Calculated properties

Li6NCl3 (P-3m1, #164) by hybrid DFT (HSE06) -> calculated band gap 3.26 eV
Hf2TeSe (Imma, #74) by PET-OMAD-S (machine-learned potential) (remark: doubtful: it includes the strain energy of another functional's geometry) -> HfTe–HfSe mixing energy (P4/nmm endmembers as reference) 0.230 meV atom⁻¹
IrSn2 (Fm-3m, #225) by DFT (PBEsol) -> average volume per atom 21.2 Å³/atom; vs measured: volume = 21.22 Å³/atom (diffraction)
WGa2 (R-3m, #166) by r2SCAN+SOC -> formation energy from the elements 0.57 eV per atom
Mg2PbGeP4 (I-4) by DFT (PBEsol) -> formation energy from the elements -0.18 eV per atom
Pd4AuSn (C2/m), -0.75% uniaxial strain along [001] by hybrid DFT (HSE06) -> lowest q = 0 optical phonon frequency ν_opt (minus sign if imaginary) 94.11 cm-1
Ra2LaBiO6 (C2/m, #12) by HSE06+BSE (remark: doubtful) -> binding energy of the lowest zero-momentum exciton 0.633 eV, BSE refractive index at 589 nm 2.224
LaHfNbO6 (P-31c), +1% biaxial strain in the (0001) plane, other dimensions held by r2SCAN+D3(BJ)-ATM -> static relative permittivity 32.1
BeCdSeTe (Pmm2, #25), +1% uniaxial strain along [001] by DFT (PBEsol) -> elastic strain energy 0.386 meV atom⁻¹, axial stress under uniaxial loading (tensile positive) 0.515 GPa
Cd2HfZn3 (P4/mmm, #123) by DFT (PBEsol) -> electronic density of states near the Fermi level (within about 0.2 eV) 0.302 states/eV per atom, GH 34.51 GPa, polycrystalline Young's modulus (Hill) 91.55 GPa, elastic stiffness constant C11 116.1 GPa, elastic stiffness constant C12 81.25 GPa, elastic stiffness constant C13 74.56 GPa
Zn3Cd3Se2Te4 (P3m1) by hybrid DFT (HSE06) -> calculated band gap 0.85 eV
YAgGa (P-6m2) by optB86b-vdW -> electronic density of states near the Fermi level (within about 0.4 eV) 0.529 states/eV per atom